Simulation summary

| compound | symmetry | case | functional | remark | result | experiment |
|---|---|---|---|---|---|---|
| 4H-SiC | P63mc | - | WC | - | mean atomic volume 10 A^3/atom | SiC (24-layer polytype, R3m): volume = 10.37 Å³/atom (diffraction) |
| AlH3 | R-3c | -0.8% biaxial strain in the (0001) plane | MACE-MPA-0 (machine-learned potential) | - | mean atomic volume 9 A^3/atom | unstrained AlH3 (Pnnm): volume = 9.52 Å³/atom (293 K, diffraction) |
| AlGaPSb | Cm, no. 8 | - | PBE | - | mean atomic volume 25 A^3/atom | - |
| zinc indium selenide | Aem2, no. 39 | biaxially strained by -2.4% in the (001) plane | SCAN | - | calculated electronic band gap 1.2 eV | unstrained ZnIn2Se4 (thiogallate, I-4): band gap = 1.74 eV (300 K, indirect, optical) |
| HfTiS4 | P-3m1 | - | HSEsol | - | calculated electronic band gap 0.8 eV | - |
| hexagonal nickel sulphide | - | biaxially strained by +2% in the (0001) plane | PBEsol | - | electronic DOS in a window of about ±0.2 eV centered on the Fermi energy 0.658 states/eV per atom; ⟨vF⟩ 3.636 10⁵ m/s; total energy per atom referenced to zero strain 7.756 meV/atom; average of the two in-plane principal stresses (tension taken as positive) 4.931 GPa | - |
| Gd2CuS4 | I4/mmm | - | PBEsol | - | magnetic moment 2.0 μ_B/atom | - |
| tungsten molybdenum nitride W3Mo5N8 | P3m1, no. 156 | uniaxial [0001] strain of +0.8% | r2SCAN | - | mean lateral strain ε_lat -0.184 % | - |
| scandium indium nitride Sc4InN5 | R-3m, no. 166 | - | LDA (VWN) | - | hole effective mass (harmonic mean over directions) 0.386 m_e | - |
| chromium manganese arsenide Cr2MnAs3 | P-3m1, no. 164 | - | SevenNet-0 (machine-learned potential) | - | mean atomic volume 16 A^3/atom | - |
| Ga2Ag2SeS3 | P1, no. 1 | P1 ordered phase, 50% dissimilar pairs | LDA | - | electronic DOS in a window of about ±0.4 eV centered on the Fermi energy 0.193 states/eV per atom | - |
| W2Mo2SSe7 | Pm | +4.5% biaxial strain in the (001) plane, other dimensions held | r2SCAN+D3(BJ) | - | calculated electronic band gap 0.5 eV | - |
| TaSTe | F-43m, no. 216 | constrained to the ReSTe lattice | PBEsol | doubtful | electronic DOS in a window of about ±0.4 eV centered on the Fermi energy 0.641 states/eV per atom | - |
| lithium lanthanum vanadium oxide LiLaV2O7 | I-4m2, no. 119 | uniaxial [110] strain of +3% | r2SCAN | - | mean lateral strain ε_lat -1.363 % | - |
| SnO | - | sheet | r2SCAN | - | ionization potential (IP) 5.8 eV | - |
| In4As3N | P-43m, no. 215 | - | rVV10 | - | mean atomic volume 26 A^3/atom | - |